Computed values

At the DFT (PBE) level, YTi₂TaO₈ (I4̄m2) shows an electron band mass of 1.07 m₀. According to DFT (PBE), Cu₃In₂AlO₆ (C2/m) (+1.5% biaxial strain in the (010) plane) (remark: doubtful: it includes the strain energy of another functional's geometry) has an energy difference ΔE with respect to the unstrained lattice of -4.109 meV/atom. According to DFT (PBE), LaMg2Al3 (P6/mmm) (remark: doubtful: it includes the strain energy of another functional's geometry) has a heat of formation of -0.2 eV atom⁻¹. According to PW91, lithium monosilicide (Immm) has a density of states N(E) averaged over approximately E_F ± 0.2 eV of 0.185 states/eV per atom and an average band velocity magnitude at E_F of 6.567 10⁵ m/s. At the DFT-LDA level, BST 50/50 (P4/mmm) (remark: doubtful) shows a hole effective mass (harmonic mean over directions) of 1.106 m₀. According to DFT (PBEsol), a two-dimensional structure of gallium(II) selenide (+1.6% uniaxial strain along a shortest lattice vector) has an ionization potential of 5.8 eV. According to DFT (PBE), SnC2Si9 (P3) (-2% biaxial strain in the (0001) plane) has a hole effective mass (harmonic mean over directions) of 0.379 m₀, an energy difference ΔE with respect to the unstrained lattice of 12.26 meV/atom and a mean in-plane stress σ_∥ (positive = tensile) of -5.716 GPa. According to CHGNet 0.3.0 (machine-learned potential), LiHfZr₂ (Pmm2) (at 4.5 GPa) has a cell volume per atom of 20 Å^3/atom. According to DFT (PBEsol), Hf2N (P42/mnm) (+3.6% biaxial strain in the (001) plane) has a theoretical energy gap of 0.0 eV. At the DFT (PBE) level, nickel diiodide (C2/m) (-2.4% uniaxial strain along [100], other dimensions held) shows a net magnetic moment μ of 0.0 Bohr magnetons per atom. According to DFT (PBEsol), Cs₃Mn₂CrF₁₂ (Amm2) has a density of states N(E) averaged over approximately E_F ± 0.4 eV of 0.149 states/eV per atom, a spin polarisation in the vicinity of the Fermi level of 99.90 % and a highest spin moment of any atom of 3.160 μ_B. At the EAM (force field) level, C15 MgCu₂ shows a cell volume per atom of 15 Å^3/atom. Measurements on it find a volume of 14.42 Å³/atom (diffraction).